First-principles data

## Sr3AlGaAs4 [Cm]
HSE06 results
remark: doubtful: it includes the strain energy of another functional's geometry
mixing enthalpy with respect to C2/m Sr3Ga2As4 and C2/m Sr3Al2As4: 0.620 meV/atom

## Mg6FePd5In2 [C2/m], middle pair
r2SCAN+rVV10 results
remark: doubtful: it includes the strain energy of another functional's geometry
pair interaction energy (negative = attractive): -0.059 eV

## TiIrCo6 [P4/mmm], neutral missing cobalt atom (v_{Co}) (next to 8 Co and 4 Ir), 32-atom cell, from the pure elements
SevenNet-l3i5 (machine-learned potential) results
defect formation enthalpy ΔHf: 1.27 eV

## ordered GeS1.5Se0.5 [Cm]
r2SCAN+D3(BJ) results
cell length a: 10.77 Å
lattice parameter b: 5.921 Å
length of lattice vector c: 6.032 Å
β angle of the conventional unit cell: 123.2 deg

## Y3NiSn5 [P-62m]
MACE-MPA-0 (machine-learned potential) results
frequency of the lowest Γ-point optical mode (negative values denote imaginary frequencies): 65.68 1/cm

## half-Heusler TiPtGe [F-43m], Pd substituting for Ge, 1 in 8
HSE06 results
remark: doubtful: it includes the strain energy of another functional's geometry
substitution energy E_sub: 2.81 eV

## CsRbNa2S2 [P4mm], neutral Na vacancy, 48-atom cell
DD-r2SCANH results
maximum local spin moment: 0.192 Bohr magnetons

## HfSnO4 [Pmmm]
optB86b-vdW results
theoretical maximum gap around the Fermi energy: 2.047 eV
theoretical gap between the highest occupied and lowest unoccupied levels: 2.047 eV

## alpha-PbO2-type SnO2
HISS results
theoretical maximum gap around the Fermi energy: 4.653 eV
theoretical gap between the highest occupied and lowest unoccupied levels: 4.653 eV
expt.: SnO2 (Pbcn): band gap 3.74 eV (film, optical transmission)

## Ni5InSn2 [Cmmm]
r2SCAN results
average volume per atom: 14.0 A^3/atom

## Ti2PtPdIn2 [P-6m2], zinc-for-indium substitution (Zn_{In}) (next to 3 Pd, 2 Pt and 6 Ti), 1 in 12
r2SCAN results
substitution energy E_sub: 0.03 eV

## PbCl2-type CaF2, barium-for-calcium substitution (Ba_{Ca}), 25% Ba
evGW0@r2SCAN results
theoretical maximum gap around the Fermi energy: 11.03 eV
theoretical gap between the highest occupied and lowest unoccupied levels: 11.03 eV
expt.: undoped CaF2 (Fm-3m): band gap 12.6 eV

## Ag3CuIn4Te8 [P-4], zirconium-for-indium substitution (Zr_{In}) (site 2 of 3), 1 in 8
r2SCAN results
net magnetic moment of the simulation cell (spin only): 0.993 Bohr magnetons
maximum local spin moment: 0.569 Bohr magnetons

## ZrSe5 [Cmcm], two-dimensional crystal, 1 layer
PET-OMAD-S+D3(BJ) (machine-learned potential) results
energy of cleavage: 0.56 J/m^2

## ordered CdSe0.5Te0.5 [Pmn21]
Stillinger-Weber (force field) results
average volume per atom: 30.7 A^3/atom

## HfAuAg [P4/mmm]
PBEsol results
remark: without LO-TO splitting
ω_max(Γ): 162 1/cm

## ScPdNiSi3 [C2/m], indium-for-palladium substitution (In_{Pd}), 1 in 8
MACE-MPA-0 (machine-learned potential) results
substitution energy E_sub: 1.69 eV

## Sc2Pd5Al [Pbam], neutral missing palladium atom (v_{Pd}) (next to 2 Al, 6 Pd and 4 Sc), 32-atom cell, from the pure elements
OFR2 results
remark: doubtful: it includes the strain energy of another functional's geometry
defect formation enthalpy ΔHf: 1.66 eV

## V3Ru4Zn [R-3m]
PET-OMat-S (machine-learned potential) results
modulus of rigidity (Hill average): 98.04 GPa
aggregate Young's modulus Y (VRH): 256.8 GPa
C11: 366.6 GPa
C12: 160.6 GPa
C13: 149.9 GPa
C33: 369.7 GPa

## LuPd2Si2 [I4/mmm], neutral Pd interstitial, 25-atom cell
r2SCAN results
maximum atomic displacement in the host lattice: 0.483 Å

## Hf8C4N [R-3m]
PET-MAD-S 1.6 (machine-learned potential) results
formation energy per atom: -1.03 eV atom⁻¹

## Cr3Si [Pm-3n]
revTPSS results
average DOS within approximately ±0.4 eV of the Fermi level: 0.683 states/eV per atom

## V3RuTe6 [R-3]
PBEsol results
remark: not the ground state; doubtful: the cell and its end members may not have kept one structure
mixing enthalpy with respect to R-3 Ru2Te3 and R-3 V2Te3: 0.001 meV/atom

## zircon-type GdCrO4(110) surface, 10.1 Å film
MACE-MPA-0 (machine-learned potential) results
surface formation energy: 0.72 J/m^2